DFT results

Within DFT (PBE), hcp Mg (P6_3/mmc, no. 194) is found to have a N(E) within ~0.4 eV of E_F of 0.411 states/eV per atom. In the lab, unstrained GaAs (F-43m) shows a hole mass of 0.5 m_e (averaged). Within WC, zinc-blende GaAs (F-43m, no. 216) (-3% equibiaxial strain in (111)) is found to have a reciprocal of the direction-averaged inverse hole effective mass of 0.084 m_0. In the lab, NaSbF6 (Fm-3m) at ambient pressure shows a volume of 17.13 Å³/atom (diffraction). NaSbF6 (Fm-3m, no. 225) (at 2.5 gigapascals) was studied in DFT (PBEsol), where its mean atomic volume equals 17.0 Å3/atom. Measurements on ZrC (Fm-3m) at ambient pressure find a resistivity of 42 μΩ cm (298 K). B1 ZrC (at 6 gigapascals) was studied in DFT (PBEsol), where its electrical resistivity at 300 K equals 14.1 uOhm cm. Within DFT (PBE), B2AsSb (R3m, no. 160) is found to have a calculated E_g of 0.71 eV. YScIn2N4 (R-3m) was studied in DFT (LDA), where its conduction-band effective mass equals 0.59 m_0. CaMoO4 (I4_1/amd, no. 141) was studied in DFT (PBE) (remark: doubtful), where its reciprocal of the direction-averaged inverse hole effective mass equals 7.903 m_0. Within GW (G0W0@PBEsol), Al2PAs (P-4m2) (+4.5% biaxial strain in the (001) plane, other dimensions held) is found to have a calculated E_g of 1.87 eV. W2IrPt (Pmm2, no. 25) was studied in RPBE (remark: doubtful: it includes the strain energy of another functional's geometry), where its formation energy from the elements equals -0.24 eV atom⁻¹. Experiment gives Pt2Si (I4/mmm) at ambient pressure a volume of 15.49 Å³/atom (diffraction). Within PET-OMat-S (machine-learned potential), Pt2Si (I4/mmm, no. 139) (at 6 gigapascals) is found to have a mean atomic volume of 15.3 Å3/atom. Within HSE06@PBE, ordered Ga0.5Al0.5N (P3m1, no. 156) is found to have a calculated direct gap E_g,dir of 4.219 eV. As measured, unstrained Nb3Sb (Pm-3n) has a volume of 18.19 Å³/atom (diffraction). Cr3Si-type Nb3Sb (-3.6% uniaxial deformation along [001]) was studied in DFT (r2SCAN), where its mean atomic volume equals 18.1 Å3/atom. cubic TiC was studied in GFN1-xTB (tight binding) (remark: without LO-TO splitting), where its highest Γ-point phonon frequency equals 380 1/cm. Experimentally, PbSe (Fm-3m) has a Grüneisen parameter of 1.65 (NaCl type). Within DFT (PBEsol), rock-salt PbSe (Fm-3m, no. 225) (remark: doubtful) is found to have a macroscopic Grüneisen parameter at 300 K of 2.203. cubic Li2S (+4.5% shear, axes [110] and [001]) was studied in DFT (PBE), where its calculated E_g equals 3.30 eV. Experiment gives InI (Cmcm) a formation enthalpy of -116.3 kJ/mol (298 K). Within DFT (r2SCAN), InI (Cmcm, no. 63) is found to have a formation energy from the elements of -0.66 eV atom⁻¹.